Simulation summary

TiAl4 (100) (space group No. 12), 10.8 Å film; LDA; work function: 4.6 eV
SbAs (11-20) (space group No. 160), 4.0 Å film; PBE; work function: 4.4 eV
WMo2C3 (space group Cm), (010) surface, 4.3 Å film; r2SCAN; work function: 4.4 eV
CuO, (101) film, about 8 Å thick, with S for the outermost O; PBE+U (remark: doubtful); work function: 5.5 eV
BaSrCuO3 (010) (space group No. 44), 6.0 Å film; PBE; work function: 2.7 eV
FeAl (110) (space group No. 221), 10.3 Å film; PBEsol; work function: 4.7 eV
1T-TaS2 (space group P-3m1), sheet, 4 layers; PBE+D3(BJ); work function: 5.1 eV; vs lab value: TaS2 (P-3m1): work function = 5.2 eV
W5Mo (010) (space group No. 65), 6.8 Å film; PBE; work function: 4.8 eV
Li3YBi2 (space group P-3m1), (10-10) surface, 4.0 Å film; PBEsol; work function: 3.4 eV
TaN, (10-10) film, about 7 Å thick; revPBE; work function: 4.2 eV
CV2 (space group P-3m1), (11-20) surface, 7.2 Å film; LDA; work function: 4.0 eV
rock salt LuSe (110), 3.9 Å film; PBEsol; work function: 3.2 eV
WMo (010) (space group No. 65), 6.7 Å film; PBE; work function: 4.8 eV
Pt3Pd2 (space group C2/m), (100) surface, 12.0 Å film; vdW-DF-C09; work function: 5.3 eV
CuSn4 (space group Ccce), (110) surface, 11.1 Å film; PBEsol; work function: 4.2 eV
RuNi3 (space group Pmmn), (100) surface, 6.2 Å film; PBE; work function: 4.8 eV
RuRh (11-20) (space group No. 187), 6.7 Å film; RPBE; work function: 4.3 eV
C (space group Fmmm), sheet, 3 layers; rev-vdW-DF2; work function: 4.5 eV; vs lab value: C (graphene monolayer, P63/mmc): work function = 4.65 eV (monolayer, ultraviolet photoemission spectroscopy)
SrVN2 (010) (space group No. 14), 7.3 Å film; PBEsol; work function: 3.0 eV
ZrWC2 (11-20) (space group No. 187), 4.6 Å film; r2SCAN+SOC; work function: 3.9 eV
B1 InSe (110), 4.2 Å film; LDA; work function: 5.2 eV; vs lab value: InSe (R3m): work function = 4.5 eV ((001) face, XPS secondary-electron cutoff)
C49 TiSi2 (space group Cmcm), (001) surface, 5.3 Å film; revPBE; work function: 4.2 eV; vs lab value: TiSi2 (Fddd): work function = 3.95 eV
Ti2NCl (11-20) (space group No. 187), 7.5 Å film; LDA; work function: 3.3 eV
ZrTiNbN3 (11-20) (space group No. 156), 4.6 Å film; PBEsol; work function: 3.4 eV
TiSi (010) (space group No. 65), 8.3 Å film; PBEsol; work function: 3.7 eV
VO2(R), (001)-oriented surface, 5.4 Å film; LDA; work function: 5.3 eV; vs lab value: VO2 (P21/c): work function = 4.81 eV
Zr3WRu2Si3 (010) (space group No. 38), 11.8 Å film; PBEsol; work function: 4.0 eV
AgSi4 (100) (space group No. 69), 4.9 Å film; PBEsol; work function: 4.6 eV
PdTiMoSe6 (space group Cm), sheet, 1 layer; PBE+D3(BJ) (remark: doubtful); work function: 5.1 eV
ScCu2N2I (11-20) (space group No. 187), 6.5 Å film; LDA; work function: 4.8 eV
CoNiSi2 (010) (space group No. 31), 15.4 Å film; WC; work function: 4.8 eV
La2Co2O3Se2 (100) (space group No. 139), 6.0 Å film; PBEsol (remark: not the ground state); work function: 3.4 eV